{"compound": "BeCo2O3", "space_group": "Imm2, #44", "system": "(001) biaxial strain, ε = -2%", "method": "AM05", "largest local magnetic moment (spin contribution) [μB]": 2.135}
{"compound": "MnZn3SeTe3", "space_group": "Amm2", "system": "at 4 GPa", "method": "vdW-DF-cx", "largest local magnetic moment (spin contribution) [μB]": 4.343}
{"compound": "Mn3Ge", "space_group": "Pm-3m", "method": "PW91", "remark": "doubtful", "largest local magnetic moment (spin contribution) [μB]": 1.706, "measured": "ordered moment = 0.87 μB (powder, for Mn, saturation magnetisation per Mn)"}
{"compound": "VSSe", "system": "sheet, on the lattice of MoSSe", "method": "PBEsol", "largest local magnetic moment (spin contribution) [μB]": 0.684}
{"compound": "Sc4Ni3O6F6", "space_group": "I-43m, #217", "method": "PBE+U", "largest local magnetic moment (spin contribution) [μB]": 1.810}
{"compound": "La3NiSnO8", "space_group": "Cmcm", "method": "r2SCAN", "largest local magnetic moment (spin contribution) [μB]": 0.900}
{"compound": "K3CoF6", "space_group": "Fm-3m", "system": "+3% biaxial strain in the (001) plane", "method": "PBE", "largest local magnetic moment (spin contribution) [μB]": 3.209}
{"compound": "Zn2NiO3", "space_group": "P-3m1, #164", "system": "(0001) biaxial strain, ε = -2%", "method": "r2SCAN+rVV10", "largest local magnetic moment (spin contribution) [μB]": 1.625, "strain energy [meV/atom]": 8.287, "average in-plane stress (tensile positive) [GPa]": -7.187}
{"compound": "Sr2BiNiO5", "space_group": "Ima2, #46", "method": "r2SCAN", "largest local magnetic moment (spin contribution) [μB]": 1.630}
{"compound": "Na2CaCo2F8", "space_group": "R-3m", "method": "r2SCAN", "largest local magnetic moment (spin contribution) [μB]": 2.710}
{"compound": "NbW3CrN5", "space_group": "P3m1, #156", "system": "(0001) biaxial strain, ε = -0.5%", "method": "PBE", "remark": "doubtful", "largest local magnetic moment (spin contribution) [μB]": 0.693}
{"compound": "RbFeTe2", "space_group": "C2/c, #15", "method": "MS2", "largest local magnetic moment (spin contribution) [μB]": 3.157}
{"compound": "Ca2Ti2MnO8", "space_group": "C2/m, #12", "system": "(001) biaxial strain, ε = +2%", "method": "PBEsol", "largest local magnetic moment (spin contribution) [μB]": 2.376, "strain energy [meV/atom]": 5.725, "average in-plane stress (tensile positive) [GPa]": 3.836}
{"compound": "warwickite Fe2BO4", "space_group": "Pnma, #62", "method": "r2SCAN", "largest local magnetic moment (spin contribution) [μB]": 3.980}
{"compound": "NiTa2O6", "space_group": "P-1", "system": "+2% biaxial strain in the (001) plane", "method": "PBEsol", "largest local magnetic moment (spin contribution) [μB]": 1.519, "strain energy [meV/atom]": 5.039, "average in-plane stress (tensile positive) [GPa]": 3.177, "measured": "NiTa2O6 (P42/mnm): ordered moment = 1.93 μB (for Ni, at 2 K, by neutron diffraction, on a powder)"}
{"compound": "gamma-HMnO2", "space_group": "P21/c, #14", "method": "PBE", "largest local magnetic moment (spin contribution) [μB]": 3.800}
{"compound": "FeTaO4 (iron(III) tantalate)", "space_group": "P21/c, #14", "system": "-1.2% [100] uniaxial strain", "method": "PBE", "largest local magnetic moment (spin contribution) [μB]": 3.831, "strain energy [meV/atom]": 1.007, "uniaxial stress (tension positive) [GPa]": -2.100, "measured": "unstrained FeTaO4 (P42/mnm): ordered moment = 2.96 μB (for Fe, 77 K)"}
{"compound": "MgCdCo4O6", "space_group": "P3m1", "method": "PBE", "largest local magnetic moment (spin contribution) [μB]": 2.546}
{"compound": "SrMnSbF", "space_group": "P4/nmm, #129", "method": "PBE", "largest local magnetic moment (spin contribution) [μB]": 4.286}
{"compound": "MgCr2O4", "space_group": "Cmc21", "system": "+1% uniaxial strain along [001], other dimensions held", "method": "PBE", "largest local magnetic moment (spin contribution) [μB]": 2.306, "strain energy [meV/atom]": 0.912, "uniaxial stress (tension positive) [GPa]": 3.216, "measured": "unstrained MgCr2O4 (I41/amd): ordered moment = 1.63 μB (for Cr, neutron powder diffraction)"}
{"compound": "Fe3ReO6", "space_group": "P21/c, #14", "method": "PBE+U", "largest local magnetic moment (spin contribution) [μB]": 3.720}
{"compound": "Li2MnO2", "space_group": "P-3m1, #164", "method": "HSE03", "largest local magnetic moment (spin contribution) [μB]": 4.538}
{"compound": "BiVS4", "space_group": "P2/m, #10", "system": "under biaxial strain of +3% in the (100) plane, other dimensions fixed", "method": "LDA", "remark": "doubtful", "largest local magnetic moment (spin contribution) [μB]": 0.146}
{"compound": "CrSBr (chromium sulfur bromide)", "space_group": "Pmmn, #59", "system": "ferromagnetic (110) sheets with alternating magnetization", "method": "r2SCAN", "largest local magnetic moment (spin contribution) [μB]": 2.821, "measured": "CrSBr (Pmmn): ordered moment = 3.09 μB (for Cr, at 1.8 K, by neutron diffraction, on a powder)"}
{"compound": "V4InO10", "space_group": "C2/m, #12", "method": "PBE+U", "largest local magnetic moment (spin contribution) [μB]": 0.520}
{"compound": "MnNBr", "space_group": "P-6m2, #187", "system": "P = 3 GPa", "method": "rVV10", "remark": "not the ground state", "largest local magnetic moment (spin contribution) [μB]": 4.277}
{"compound": "EuCo6Si6", "space_group": "Immm, #71", "method": "PBE+U", "largest local magnetic moment (spin contribution) [μB]": 6.620}
{"compound": "CoNiBr4", "system": "ultrathin sheet", "method": "WC", "largest local magnetic moment (spin contribution) [μB]": 2.426}
{"compound": "CrMn3Zn4", "space_group": "P4/mmm, #123", "method": "PBE", "remark": "not the ground state", "largest local magnetic moment (spin contribution) [μB]": 2.901}
{"compound": "LiAgV2O6", "space_group": "C2/c, #15", "method": "r2SCAN", "largest local magnetic moment (spin contribution) [μB]": 0.000}
{"compound": "BaMnSb2", "space_group": "I4/mmm", "method": "HSE06", "largest local magnetic moment (spin contribution) [μB]": 4.235, "measured": "ordered moment = 3.95 μB (for Mn, at 4 K, by neutron diffraction, on a single crystal)"}
{"compound": "LiCrPBr", "space_group": "P3m1", "system": "+3% biaxial strain in the (0001) plane", "method": "PBEsol", "largest local magnetic moment (spin contribution) [μB]": 2.967, "strain energy [meV/atom]": 11.55, "average in-plane stress (tensile positive) [GPa]": 3.494}